DFT results

1. AgAuYSc in No. 216: r²SCAN density of states within about 0.2 eV of the Fermi level 0.630 states/eV per atom, mean Fermi velocity 4.703 10⁵ m/s, shear modulus (Hill average) 23.35 GPa, Young's modulus (Hill average) 64.63 GPa, elastic constant C11 123.7 GPa, elastic constant C12 77.00 GPa
2. kesterite CZTSe in No. 82, (001) biaxial strain, ε = +1%: r²SCAN (remark: doubtful: the gap is so narrow that the bands may be crossed or inverted) calculated smallest direct gap 0.029 eV [experiment: unstrained Cu2ZnSnSe4 (I-4): band gap 1.05 eV (single crystal, electrolyte electroreflectance)]
3. Ra4S3O in C2/m: r²SCAN lattice constant a 17.15 Å, lattice constant b 4.368 Å, lattice constant c 7.634 Å, density 6.563 g/cm³, mean distance to the nearest neighbour 3.089 Å, β of the conventional cell 115.9 °
4. Ca$_4$OS$_3$ in No. 31: HSE06 lattice constant a 9.082 Å, lattice constant b 7.890 Å, lattice constant c 5.639 Å, density 2.240 g/cm³, mean distance to the nearest neighbour 2.436 Å, shortest distance from O to its first shell of neighbours 2.270 Å
5. PtCsO$_6$I in No. 149: r²SCAN (remark: without LO-TO splitting) highest zone-center phonon frequency 662 cm⁻¹
6. K2LuInO4 in P2/m: r²SCAN volume 14.9 Å³ per atom
7. Li2O in P42/mnm: ωB97X volume 9.5 Å³ per atom [experiment: Li2O (Fm-3m): volume 8.18 Å³/atom (diffraction)]
8. Pd$_3$Mo in No. 139: GGA-PBEsol lowest optical phonon at the zone centre (negative if imaginary) 145.2 cm⁻¹
9. CuAgSrGe$_2$ in No. 119: optPBE-vdW volume 20.8 Å³ per atom
10. BaBeSi in Pnma: MS-PBEl density of states within about 0.4 eV of the Fermi level 0.246 states/eV per atom
11. MgPt$_7$ in No. 225: MS2 (remark: doubtful: it includes the strain energy of another functional's geometry) formation energy -0.31 eV per atom [experiment: formation enthalpy -211.2 kJ/mol (powder, 298 K, solution calorimetry in liquid tin)]
12. CaLa2VO6 in R-3: HSE06 (remark: without LO-TO splitting) highest zone-center phonon frequency 705 cm⁻¹
13. K2NiF4-type ZrBa$_2$O$_4$: r²SCAN static dielectric constant 35.5
14. CsCu3SSe in P3m1: r²SCAN hole mass (harmonic mean over directions) 0.649 m_e
15. body-centered tetragonal zinc oxide, under uniaxial strain of +2.4% in the [001] direction: GGA-PBEsol energy relative to the unstrained cell 2.514 meV/atom, uniaxial stress, positive in tension 2.761 GPa
16. Ca4P2ClI in R-3m: r²SCAN formation energy -1.82 eV per atom